Calculated properties

1. Ge1 Hf1 Pt1 (space group Pnma), (010) in-plane biaxial strain of +0.5%: HSE06 average volume per atom 16.9 Å^3/atom
2. Au1 Co1 Na2 O4 (space group Pm), at 4 GPa: PET-OMat-S+D3(BJ) (machine-learned potential) average volume per atom 12.7 Å^3/atom
3. Ta2TiWCo8 (space group P-4m2), at 8 GPa: vdW-DF net spin moment 0.22 Bohr magnetons per atom
4. Te6 Ti1 W2 (space group P-6m2): r2SCAN (remark: doubtful: it includes the strain energy of another functional's geometry) ΔHf -0.27 eV atom⁻¹
5. Ge1 Mn2 Se4 (space group I-42m): HSE12s electron effective mass 0.57 m0
6. Ir1 Ru7 (space group P4/mmm): HSE06 calculated VBM–CBM gap 0.00 eV
7. fergusonite yttrium niobate, [100]–[010] shear strain: +2.25%: HSE06 calculated VBM–CBM gap 5.29 eV [experiment: unstrained YNbO4 (monoclinic fergusonite, C2/c): band gap 4.55 eV (powder, UV-vis diffuse reflectance)]
8. CdHg2S2Se (space group R3m): vdW-DF-cx average volume per atom 27.0 Å^3/atom
9. Ge2 Hf2 Pd4 Si2 Zr1 (space group Immm), in the Hf₂ZrNi₄Ge₂Si₂ lattice: PBEsol calculated VBM–CBM gap 0.00 eV
10. Ga2 Ge1 Mg1 N4 (space group Pmm2): r2SCAN (remark: doubtful) harmonic mean of the directional hole effective masses 1.239 m0
11. CoNiSi4 (space group Pmmn), +1.5% biaxial strain in the (100) plane: r2SCAN lattice parameter a 3.718 angstrom, cell parameter along the b axis 5.423 angstrom, unit-cell parameter c 7.649 angstrom, calculated density 4.951 g/cc, mean NN distance 2.304 angstrom, minimum first-shell distance around Co 2.296 angstrom
12. Fe4 Ge1 (space group I4/m), spin spiral with a rotation angle of 120°: r2SCAN net spin moment 0.00 Bohr magnetons per atom
13. Mg2 O6 Pb1 Zr1 (space group R3), (0001) biaxial strain, ε∥ = +3%, ε⊥ = 0: HSE06 calculated VBM–CBM gap 3.64 eV
14. Ga1 Mg2 Ni1 O6 (space group R3), (0001) in-plane biaxial strain of +1%: vdW-DF2 calculated VBM–CBM gap 0.00 eV
15. Fe1 Ni4 Pt1 (space group C2/m), [001]–[010] shear strain: +5.4%: PET-OMat-S (machine-learned potential) total energy per atom referenced to zero strain 14.02 meV atom⁻¹, shear stress τ 7.029 GPa
16. Sr4Bi2S (space group I4/mmm): TM calculated VBM–CBM gap 0.53 eV
17. Ir1 Ni1 Sr2 (space group R3m): LDA density of electronic states g(E) within roughly 0.2 eV on either side of the Fermi level 1.173 states/eV per atom, mean magnitude of the group velocity on the Fermi surface 2.176 10⁵ m/s
18. paramontroseite vanadium dioxide, under uniaxial strain of +2% in the [001] direction: PBEsol+SOC density of electronic states g(E) within roughly 0.4 eV on either side of the Fermi level 0.525 states/eV per atom, largest atomic spin magnetic moment 1.022 Bohr magnetons, maximum absolute local orbital moment 0.025 Bohr magnetons
19. O1 Zr3 (space group R-3c), (11-20) in-plane biaxial strain of +3%: vdW-DF2 density of electronic states g(E) within roughly 0.2 eV on either side of the Fermi level 0.582 states/eV per atom, total energy per atom referenced to zero strain 16.19 meV atom⁻¹, mean in-plane normal stress in the tension-positive convention 3.946 GPa
20. Fe4 Hg1 Ta1 (space group F-43m), in the TaFe₄Zn lattice: MACE-MPA-0 (machine-learned potential) isotropic aggregate VP 5.688 km/s, vt (polycrystal) 2.784 km/s, Debye temperature (elastic) 397.1 K
21. Hf2 Se6 Ta1 (space group C2/m): LDA (remark: doubtful: it includes the strain energy of another functional's geometry) ΔHf -1.11 eV atom⁻¹
22. Ba3SnHf2O9 (space group P4/mmm), at 1.5 GPa: PBEsol electron effective mass 0.44 m0
23. Fe13Ge3 (space group Pm-3m), +0.75% biaxial strain in the (001) plane: MACE-MPA-0 (machine-learned potential) average volume per atom 12.1 Å^3/atom
24. TiPdNiGa (space group F-43m): vdW-DF3-opt1 lowest optical-branch frequency at the BZ center (negative for an imaginary mode) 90.58 cm-1
25. C₄H₅N₃Se (space group P-1), at 3 GPa: PET-OMat-S+D3(BJ) (machine-learned potential) (remark: without LO-TO splitting) ω_max(Γ) 3166 cm-1
26. La2Pd3PtAgGa3 (space group Cm): PBEsol lattice parameter a 8.175 angstrom, cell parameter along the b axis 8.236 angstrom, unit-cell parameter c 12.14 angstrom, calculated density 9.575 g/cc, mean NN distance 2.657 angstrom, β (conventional cell) 109.7 deg
27. Ag2 Al4 Cu1 (space group R3m), (0001) in-plane biaxial strain of -2%: EAM (force field) (remark: doubtful: it relaxed to a cell whose proportions differ from the given one's by over 8%) total energy per atom referenced to zero strain 7.788 meV atom⁻¹, mean in-plane normal stress in the tension-positive convention -4.008 GPa
28. Ag1 Cu1 (space group P2₁/m): MACE-MPA-0 (machine-learned potential) average volume per atom 15.1 Å^3/atom
29. Ce1 Fe1 Ga2 (space group Cmcm): optB86b-vdW (remark: doubtful: it includes the strain energy of another functional's geometry) ΔHf -0.38 eV atom⁻¹
30. Ba2MnP2O8 (space group C2/m), +0.8% biaxial strain in the (001) plane: CHGNet 0.3.0 (machine-learned potential) total energy per atom referenced to zero strain 0.697 meV atom⁻¹, mean in-plane normal stress in the tension-positive convention 0.797 GPa
31. Cd1 Mg2 O4 Zn1 (space group P1), ordered, space group P1: vdW-DF2 average volume per atom 11.3 Å^3/atom
32. Fe3Pt12Al (space group P4/mmm), +2.25% biaxial strain in the (001) plane, other dimensions held: MACE-MPA-0 (machine-learned potential) total energy per atom referenced to zero strain 22.82 meV atom⁻¹, mean in-plane normal stress in the tension-positive convention 10.14 GPa